Calculations on W3GeSi5 [#42] (at 12 GPa) with DFT (PBE) yield an average DOS within approximately ±0.2 eV of the Fermi level of 0.091 states/eV per atom.
Calculations on ScIn5N6 [#146] with r2SCAN meta-GGA yield a directionally averaged hole effective mass (harmonic mean) of 0.379 m_e.
Calculations on Mn2PI [P3m1] with DFT (PBE) (remark: not the ground state; doubtful: it includes the strain energy of another functional's geometry) yield a formation energy from the elements of 0.15 eV per atom.
Calculations on Al2AsSb [#156] with DFT-LDA yield a directionally averaged hole effective mass (harmonic mean) of 0.244 m_e, a polycrystalline shear modulus in the Voigt-Reuss-Hill approximation of 32.78 GPa, a Young's modulus (Voigt–Reuss–Hill average) of 83.92 GPa, a C11 of 111.1 GPa and a C12 of 43.11 GPa.
Experiment gives unstrained Nb2O5 (orthorhombic, Pbam) a band gap of 3.5 eV. Calculations on R-niobium(V) oxide (+0.5% uniaxial strain along [010]) with HSE06@PBE yield a theoretical lowest direct band-gap energy E_dir of 4.876 eV.
Calculations on GaIn3SbAs3 [#160] with DFT (PBE) yield an average volume per atom of 29.7 A^3/atom.
Calculations on Na2PtH4 [I4/mmm] with DFT-LDA yield an average electron effective mass of 0.51 m_e.
Calculations on ReTaS4 [#187] (at 6 GPa) with DFT (PBEsol) yield an average DOS within approximately ±0.2 eV of the Fermi level of 0.680 states/eV per atom.
Calculations on AlAgCo [#107] (+0.8% uniaxial strain along [001]) with r2SCAN meta-GGA (remark: doubtful) yield an average DOS within approximately ±0.2 eV of the Fermi level of 0.451 states/eV per atom.
Calculations on ZnNaAs [#129] with PET-OMAD-S (machine-learned potential) yield an average volume per atom of 20.0 A^3/atom.
Calculations on a two-dimensional (2D) nanosheet of ScSbSTe2 with DFT (PBE) (remark: without LO-TO splitting) yield a highest phonon wavenumber at q = 0 (without LO–TO splitting) of 270 cm⁻¹.
Calculations on ZrAlScO5 [#38] (at 6 GPa) with HSE06 hybrid DFT yield a theoretical band gap Eg of 6.04 eV.
Calculations on Heusler InCu2Lu [#225] (+2.25% shear strain between [110] and [001]) with WC yield an average DOS within approximately ±0.2 eV of the Fermi level of 0.328 states/eV per atom and an average electron speed at the Fermi level of 7.149 10⁵ m/s.
With DFT (PBEsol), we obtain for VTaS5 [#107] (at 1 GPa) an average volume per atom of 30.4 A^3/atom.
With AM05+U, we obtain for Sc2BiTiO6 [#155] a theoretical band gap Eg of 0.00 eV.
With DFT (PBE), we obtain for ZrHfPb2O6 [#160] (-1.2% biaxial strain in the (11-20) plane) a ΔE vs. the undeformed cell of 3.278 meV per atom and a mean in-plane stress σ∥ (positive = tensile) of -2.766 GPa.
With DFT (PBE), we obtain for Sr2SnTiO6 [P4/mmm] (started as P4mm) (remark: doubtful: it includes the strain energy of another functional's geometry) an energy per atom referenced to the P4/mmm structure of -0.02 meV per atom.
Calculations on Al8P7As [#8] with r2SCAN meta-GGA yield an average electron effective mass of 0.32 m_e.
Calculations on RbKPtI6 [F-43m] (-0.75% uniaxial strain along [111]) with HSE06@PBE yield a theoretical band gap Eg of 0.92 eV.
Calculations on Sr2ZrSnO6 [P4/mbm] with MACE-MPA-0 (machine-learned potential) yield a highest phonon frequency at q = 0 for the cell used in the calculation of 756.0 cm⁻¹ and a configurational energy (I4/m ordering taken as zero) of 13.97 meV per atom.
Calculations on MoW [#25] (+1.2% uniaxial strain along [010]) with rev-vdW-DF2 yield an average DOS within approximately ±0.2 eV of the Fermi level of 0.542 states/eV per atom.
With DFT-LDA, we obtain for HfGeN2 [#123] an average volume per atom of 11.3 A^3/atom.
Experiment gives Ge (Fd-3m) a highest zone-centre phonon of 301 cm⁻¹ (Raman spectroscopy). Calculations on Ge [Cmcm] with CHGNet 0.3.0 (machine-learned potential) (remark: without LO-TO splitting) yield a highest phonon wavenumber at q = 0 (without LO–TO splitting) of 195 cm⁻¹.
With HSE06 hybrid DFT, we obtain for Al2CTe [#160] (+4.5% shear strain between [1-100] and [0001]) a theoretical lowest direct band-gap energy E_dir of 1.072 eV.